{"compound": "BaDy₂Te₄", "space_group": "#62", "method": "r2SCAN+rVV10", "volume [Å³ per atom]": 35.1, "measured": "volume = 35.06 Å³/atom (diffraction)"}